First-principles data

1. hexagonal barium cobaltite: r²SCAN+U (remark: the magnetic order is undecided) largest atom-resolved magnetic moment 0.97 μB, magnetization 0.18 T, energy change from FM to the most stable non-FM ordering 0.0 meV per magnetic atom; vs experiment: ordered moment = 0.53 μB (hexagonal, chains of face-sharing CoO6 octahedra, for Co, neutron powder diffraction)